First-principles data

FeNaS2 [No. 122] / r2SCAN / volume 22.9 Å³ per atom [experiment: FeNaS2 (I222): volume 22.84 Å³/atom (diffraction)]
VCoCs2F6 [No. 51] / r2SCAN / volume 18.1 Å³ per atom
Ni3Mn2Ca [No. 191] / r2SCAN / volume 15.2 Å³ per atom
MnGdNaF6 [No. 143] / PBE / volume 12.6 Å³ per atom
Na3PS4 [No. 121] / r²SCAN+rVV10 / volume 22.8 Å³ per atom [experiment: Na3PS4 (P-421c): volume 21.44 Å³/atom (300 K, diffraction)]
Mn2Mg2AsBr5 [No. 166] / r²SCAN+U+rVV10 / volume 25.3 Å³ per atom
KCuO [Cmcm] / HSE06 / volume 22.0 Å³ per atom [experiment: KCuO (I-4m2): volume 19.82 Å³/atom (diffraction)]
Cd3Be2Li5P5 [No. 5] / r2SCAN / volume 16.2 Å³ per atom
BaNa4P2 [No. 166] / LAK / volume 25.1 Å³ per atom
Ti2ScNaO6 [No. 11] / r2SCAN / volume 10.4 Å³ per atom
fluorite CdF2 / r2SCAN / volume 13.0 Å³ per atom [experiment: volume 13.03 Å³/atom (diffraction)]
VRu2Si [No. 225] / PBE / volume 13.1 Å³ per atom
Fe3GeN4 [No. 31] / r2SCAN / volume 11.2 Å³ per atom
MnTl2Br5 [No. 143] / r²SCAN+U+rVV10 / volume 35.0 Å³ per atom
high carnegieite (AlNaSiO4) / r2SCAN / volume 14.1 Å³ per atom [experiment: volume 14.30 Å³/atom (diffraction)]
PbPd2Lu2 [No. 127] / r2SCAN / volume 21.4 Å³ per atom [experiment: volume 21.07 Å³/atom (diffraction)]
Ti3N4 [Pm-3m] / r2SCAN / volume 10.1 Å³ per atom
Y2Cu2O5 [I41/amd] / r2SCAN / volume 13.4 Å³ per atom [experiment: Y2Cu2O5 (Pna21): volume 13.14 Å³/atom (diffraction)]
ScCo2C2 [P63/mmc] / r2SCAN / volume 10.0 Å³ per atom
Ni16Mn6Si7 [No. 225] / r²SCAN+rVV10 / volume 11.5 Å³ per atom [experiment: volume 11.96 Å³/atom (diffraction)]
AgCl3 [No. 167] / PBE / volume 26.0 Å³ per atom
antifluorite ReK2Cl6 [No. 225] / PBE / volume 28.4 Å³ per atom [experiment: volume 26.64 Å³/atom (diffraction)]
In2MgS4 [No. 156] / r2SCAN / volume 24.3 Å³ per atom [experiment: In2MgS4 (Fd-3m): volume 21.80 Å³/atom (diffraction)]
PbS [No. 63] / r²SCAN+rVV10 / volume 25.8 Å³ per atom [experiment: PbS (Fm-3m): volume 25.86 Å³/atom (120 K, diffraction)]